First-principles data

compound	space group	case	method	calculated bandgap energy [eV]	measured
Ag4HfY	Cmmm	-	HSE12s	0.00	-
Na2SiSeO6	R3	-	GW (G₀W₀@r2SCAN)	6.02	-
Sn2CdBeSbAs3	Cm	-1.2% (001) biaxial strain	HISS	0.43	-
Ti2ZrGeO8	Pmmm	-	SOGGA11-X	5.10	-
AlCuZr2	I4/mmm	-	r²SCAN	0.00	-
Li3Nb4	P6/mmm	-	HSE06	0.00	-
BiMgCaI	R-3m	-	rVV10	1.31	-
ZnMgO2	P4/nmm	at 4 GPa	r2SCAN0	5.18	ZnMgO2 (alloy, P63mc): band gap 4.5 eV (film)
Cu2ScLuO2Te2	P4mm	-	HSE06	1.25	-
ZnCdSi2SbP3	P1	at 4 GPa	RS-DDH	1.42	-
Z-phase CrNbN	-	uniaxial [001] strain of -1%	PBEsol+DMFT	0.00	-
Cu2LuLaO2Se2	P4mm	at the lattice parameters of LaLuCu2O2Te2	HISS	2.08	-
L10 CuAu	P4/mmm	uniaxial [100] strain of -2%	LDA+SOC	0.00	-
Al4Lu3Y	Im-3m	-	GGA-PBEsol	0.00	-
YCaSeS	R3m	-	LDA	0.00	-
Zn3STe2	P3m1	-	HSE12s+SOC	1.13	-
ZnNa4As2	R-3m	(0001) in-plane biaxial strain of -2.4%, no out-of-plane cell relaxation	r2SCAN0	2.15	-
Lu4Ba3O9	R3	uniaxial [1-100] strain of +1.5%, laterally clamped	r2SCAN+SOC	3.76	unstrained Lu4Ba3O9 (R3): band gap 5.64 eV (powder, diffuse reflectance)
CuS	P63mc	-1.2% (0001) biaxial strain	GGA-PBEsol	0.00	-
TaWCo4	Cmmm	-	AM05+SOC	0.00	-
BAl4Sb5	I-4	-	GW (G₀W₀@PBEsol)	1.41	-
CuNi2Ru	P-6m2	-0.5% (11-20) biaxial strain	HSE03	0.00	-
CsCl-type KH	-	(001) in-plane biaxial strain of +2.4%, no out-of-plane cell relaxation	HSE06	3.07	-
Zn5CdSe6	R3m	at the lattice parameters of CdZn5S6	HSE06	2.43	unstrained Zn5CdSe6 (alloy, F-43m): band gap 2.43 eV (295 K, free-exciton photoluminescence)